Calculated properties

When Cu2CdSnSSe3 (#8) is calculated with optPBE-vdW, the theoretical band gap is 0.00 eV.
We ran TASK on zinc-blende GaSb (F-43m) (+1.2% shear strain between [001] and [110]) and found that its theoretical band gap is 0.67 eV. In the lab, unstrained GaSb (F-43m) shows a band gap of 0.73 eV (298 K).
We ran HISS on Nb (#66) and found that its theoretical band gap is 0.00 eV. In experiments on Nb (phase not stated), the band gap is 0 eV (a metal, no gap).
We ran PBEsol+DMFT on Hf2ZrMoC4 (#47) and found that its theoretical band gap is 0.00 eV.
When RbAu2PSe4 (#23) is calculated with r2SCAN-L, the theoretical band gap is 1.29 eV.
We ran HSE06 hybrid DFT on Ba (#63) and found that its theoretical band gap is 0.00 eV. Experimentally, Ba (bcc, Im-3m) has a band gap of 0 eV (a metal, no gap).
When zinc-blende AlP (#216) (ε_biax = -0.8% in the (111) plane) is calculated with DFT (PBEsol), the theoretical band gap is 1.39 eV. In experiments on unstrained AlP (sphalerite, F-43m), the band gap is 2.5 eV (298 K).
We ran TPSSh on Al4NP2As (#6) and found that its theoretical band gap is 0.44 eV.
When MnTe2 (#164) (in the VTe2 lattice) is calculated with PBEsol+DMFT, the theoretical band gap is 0.00 eV.
We ran HSE06 hybrid DFT on Pb6Se3TeS2 (#12) and found that its theoretical band gap is 0.62 eV.
We ran r2SCAN0 on LiZn2GaS4 (#121) (P = 15 GPa) and found that its theoretical band gap is 5.01 eV.
When B4AsN3 (#215) is calculated with r2SCAN meta-GGA, the theoretical band gap is 1.04 eV.
When Ca6TiS8 (Fm-3m) is calculated with DD-RSH-CAM, the theoretical band gap is 3.45 eV.
When TlHI2 (I4/mcm) is calculated with HISS, the theoretical band gap is 2.79 eV.
When BeZn3S4 (I-42m) is calculated with r2SCAN meta-GGA, the theoretical band gap is 3.39 eV.
When Si3C (#12) (ε_biax = +0.75% in the (001) plane) is calculated with r2SCAN-L, the theoretical band gap is 0.00 eV.
When BaAs3 (#12) (ε_biax = -0.8% in the (001) plane) is calculated with r2SCAN meta-GGA, the theoretical band gap is 0.00 eV.
When In2GaAl3P6 (#21) is calculated with SOGGA11-X, the theoretical band gap is 4.03 eV.
We ran DFT (PBEsol) on tetragonal FeSi2 (uniaxial strain ε = -1% along [001]) and found that its theoretical band gap is 0.00 eV. In the lab, unstrained FeSi2 (β, Cmce) shows a band gap of 0.86 eV (quasidirect).
When karelianite (V2O3) (ε_biax = -3% in the (10-10) plane) is calculated with r2SCAN meta-GGA, the theoretical band gap is 0.00 eV. As measured, unstrained V2O3 (phase not stated) has a band gap of 0.6 eV (approximate, insulating phase below about 150 K).
When CdZn3O4 (R3m) (-2.4% biaxial strain in the (11-20) plane) is calculated with r2SCAN meta-GGA, the theoretical band gap is 0.53 eV. Experiment gives CdZn3O4 (alloy, P63mc) a band gap of 2.46 eV (film, near-band-edge luminescence).
When NaSnP (#160) is calculated with DD-RSH-CAM, the theoretical band gap is 0.93 eV. In the lab, NaSnP (P63mc) shows a band gap of 0.95 eV (powder, diffuse reflectance).
When MgSb2F8 (#12) is calculated with RS-DDH+SOC, the theoretical band gap is 7.90 eV.
We ran DFT (PBEsol) on NaInS2 (#164) and found that its theoretical band gap is 1.91 eV. Experimentally, NaInS2 (R-3m) has a band gap of 2.3 eV.